First-principles data

Calculations on ScTi$_{3}$Ag$_{4}$ (I4mm, tetragonal) with AM05 yield a calculated band-gap energy of 0.00 eV.
Calculations on AuAlS2 (P3m1) (on the lattice of AgAlS2) with HSE12 yield a calculated band-gap energy of 2.50 eV.
Calculations on In$_{3}$Te$_{4}$ (R-3m, rhombohedral) (+1.5% [1-100] uniaxial strain) with HSE06+D3(BJ) yield a calculated band-gap energy of 0.00 eV.
With LMBJ, we obtain for beta-HfMo$_{2}$O$_{8}$ (C2/c, monoclinic) a calculated band-gap energy of 3.99 eV.
Calculations on Mg$_{2}$Ni$_{4}$AsP$_{3}$ (Amm2, orthorhombic) ([100], [001] shear strain component = +5.4%) with HSE06 yield a calculated band-gap energy of 0.00 eV.
In the lab, Cd0.75Hg0.25Te (alloy, F-43m) shows an optical gap of 1.15 eV (film, electrodeposited as x = 0.72, annealed at 300 C with Hg loss, optical absorption). With r²SCAN+rVV10, we obtain for ordered Cd$_{0.75}$Hg$_{0.25}$Te (R3m, rhombohedral) a calculated band-gap energy of 0.50 eV.
With SOGGA11-X, we obtain for Co$_{2}$SbAsTe$_{2}$ (P2$_{1}$, monoclinic) a calculated band-gap energy of 2.57 eV.
Calculations on LiFe$_{2}$IO$_{6}$ (R3, rhombohedral) with HSE06 yield a calculated band-gap energy of 3.12 eV.
With HSE12, we obtain for V2Ru3Zn (P4/mmm) (-2.4% uniaxial strain along [001]) a calculated band-gap energy of 0.00 eV.
Experiment gives unstrained As2Te3 (monoclinic, C2/m) a band gap of 1.0 eV (0 K). With r²SCAN+D3(BJ), we obtain for monoclinic As$_{2}$Te$_{3}$ (biaxially strained by +2% in the (001) plane) a calculated band-gap energy of 0.47 eV.
Calculations on Zr$_{3}$TiP$_{2}$Te$_{4}$ (Pm, monoclinic) with HSE06+D3(BJ) yield a calculated band-gap energy of 0.00 eV.
With rVV10, we obtain for SrAuIn$_{2}$Ge (I4mm, tetragonal) (uniaxial strain ∥ [110]: +1%, transverse dimensions constant) a calculated band-gap energy of 0.00 eV.
With LMBJ, we obtain for LiTaIrGa (F-43m, cubic) a calculated band-gap energy of 0.92 eV.
Experiment gives MgMoO4 (C2/m) a band gap of 4.97 eV (single crystal, optical absorption edge). Calculations on MgMoO$_{4}$ (Cmcm, orthorhombic) with HSE06 yield a calculated band-gap energy of 5.39 eV.
With AM05, we obtain for ordered Zr$_{0.75}$Ti$_{0.25}$Si (Pm, monoclinic) a calculated band-gap energy of 0.00 eV.
Calculations on LT-TiPtGe with HSE06 yield a calculated band-gap energy of 1.64 eV.
With r²SCAN, we obtain for Cd$_{3}$HgMn$_{2}$Te$_{6}$ (P3m1, trigonal) (in the Cd$_{3}$HgZn$_{2}$Te$_{6}$ lattice) a calculated band-gap energy of 0.66 eV.
Calculations on BaMgInSn$_{2}$ (I-4m2, tetragonal) with HSE06 yield a calculated band-gap energy of 0.00 eV.
With HSE06, we obtain for VMoIrRh (Pmmm) a calculated band-gap energy of 0.00 eV.
With HSE12s, we obtain for Ag$_{2}$HgGeS$_{2}$Se$_{2}$ (Fmm2, orthorhombic) (in the Ag$_{2}$HgSnS$_{2}$Se$_{2}$ lattice) a calculated band-gap energy of 0.82 eV.
With PBEsol+D3(BJ), we obtain for SrPbP (P4/nmm, tetragonal) (at p = 4.5 GPa) a calculated band-gap energy of 0.00 eV.
Calculations on V$_{2}$WO$_{8}$ (Cm, monoclinic) with r²SCAN0 yield a calculated band-gap energy of 3.69 eV.
As measured, ZnTe (P63mc) has a band gap of 2.3 eV (nanostructure, micro-photoluminescence of single nanowires at room temperature). With HSEsol, we obtain for wurtzite ZnTe (P63mc) (+1.5% biaxial strain in the (10-10) plane) a calculated band-gap energy of 1.93 eV.
With r²SCAN, we obtain for GaZn$_{2}$SbSO$_{5}$ (P1, triclinic) a calculated band-gap energy of 1.07 eV.
Calculations on Y$_{2}$CuTe (R3m, rhombohedral) with HSE06 yield a calculated band-gap energy of 0.00 eV.
Calculations on LiFeF4 (Cmmm) with PBEsol yield a calculated band-gap energy of 0.81 eV.
In the lab, Ag2GeTe3 (phase not stated) shows a band gap of 0.25 eV (electrical). With HSE12+SOC, we obtain for Ag2GeTe3 (Cm) a calculated band-gap energy of 0.00 eV.
With HSE12s, we obtain for FeGa$_{2}$Te$_{4}$ (P-42m, tetragonal) (remark: not the ground state) a calculated band-gap energy of 1.00 eV.
Calculations on In$_{2}$Al$_{2}$NP$_{3}$ (Pmm2, orthorhombic) (+1.5% [010] uniaxial strain) with MVS yield a calculated band-gap energy of 0.80 eV.
In the lab, GaTe (C2/m) shows a band gap of 1.8 eV (layered, 0 K). With r²SCAN+D3(BJ), we obtain for monoclinic GaTe (C2/m) a calculated band-gap energy of 1.33 eV.
With WC, we obtain for Ti$_{3}$TaNb$_{2}$W$_{3}$Al$_{3}$ (Cmm2, orthorhombic) a calculated band-gap energy of 0.00 eV.
With CAM-B3LYP, we obtain for CdPb2S3 (Immm) a calculated band-gap energy of 3.57 eV.